DFT results

Tb3Fe5O12 [Ia-3d, cubic]
functional: HSEsol
single-crystal elastic constant C33: 292 GPa
single-crystal elastic constant C44: 80.4 GPa
single-crystal elastic constant C66: 80.4 GPa

perovskite NaOsO3
functional: SCAN
volume: 10.7 A^3/atom

TiOCl [Pmmn, orthorhombic]
functional: B3LYP
remark: it relaxed far from the starting structure
volume: 26.4 A^3/atom
measured: volume = 17.06 Å³/atom (diffraction)

Tl3VS4 [I-43m]
functional: r²SCANh
calculated energy gap: 2.81 eV
measured: band gap = 1.8 eV

AlI3 [P2_1/c, monoclinic]
functional: GGA-PBEsol
calculated minimum direct energy gap: 3.05 eV

LaIn3 [Pm-3m]
functional: r2SCAN meta-GGA
cohesive energy: 3.37 eV atom⁻¹

AlTi4N3 [P63/mmc]
functional: vdW-DF3-opt2
remark: without LO-TO splitting
highest-frequency Γ mode without LO–TO splitting: 614 1/cm
measured: highest zone-centre phonon = 592 cm⁻¹ (300 K, Raman scattering)

elpasolite Cs2NaBiCl6
functional: GGA-PBE
unit-cell parameter a: 11.057 Å
measured: a = 10.839 Å (cubic double perovskite, single crystal, 300 K, X-ray diffraction)

orthorhombic LaGaO3 [Pnma]
functional: PBE0
formation energy from the elements: -2.83 eV atom⁻¹

cubic TlMnCl3
functional: r2SCAN meta-GGA
cohesive energy: 3.31 eV atom⁻¹

Ag3VO4 [C2/c]
functional: RPBE
volume: 17.9 A^3/atom
measured: volume = 14.58 Å³/atom (100 K, diffraction)

rhombohedral Ni3S2
functional: rev-vdW-DF2
magnetic moment: 0.00 μB per atom

BiTeI [P3m1, trigonal]
functional: LAK
unit-cell parameter a: 4.507 Å
c-axis lattice parameter: 7.207 Å
measured: a = 4.31, c = 6.83 Å (CdI2 type (C6))

ZrAu2 [I4/mmm]
functional: GGA-PBE
formation energy from the elements: -0.61 eV atom⁻¹

zircon-type ScPO4 [I41/amd]
functional: HSEsol
remark: the highest of several in any direction
LO(Γ) frequency: 1240 1/cm

B1 CaS
functional: r²SCAN0
εs: 10.0
measured: static permittivity = 9.3

CrB [Cmcm]
functional: r²SCAN+rVV10
spin moment per Cr atom: 0.56 μB

MnB4 [P21/c]
functional: BEEF-vdW
formation energy from the elements: -0.27 eV atom⁻¹

bismuthinite (Bi2S3) [Pnma, orthorhombic]
functional: AM05
single-crystal elastic constant C33: 60.0 GPa
single-crystal elastic constant C44: 29.4 GPa
single-crystal elastic constant C66: 3.5 GPa

PtHg2 [P4/mmm, tetragonal]
functional: revPBE
formation energy from the elements: 0.06 eV atom⁻¹
measured: formation enthalpy = -44.4 kJ/mol (quoted)

scheelite LiYF4
functional: GGA-PBEsol
unit-cell parameter a: 5.163 Å
c-axis lattice parameter: 10.673 Å
measured: a = 5.155 Å (scheelite, single crystal)

Na2Ti6O13 [C2/m, monoclinic]
functional: r²SCAN+rVV10
unit-cell parameter a: 15.027 Å
b: 3.721 Å
c-axis lattice parameter: 9.184 Å
lattice parameter β: 98.82 degrees

LuFe2O4 [R-3m, rhombohedral]
functional: r²SCAN+U
formation energy from the elements: -2.41 eV atom⁻¹

Heusler Ru2TiSi
functional: revPBE+D3
volume: 12.8 A^3/atom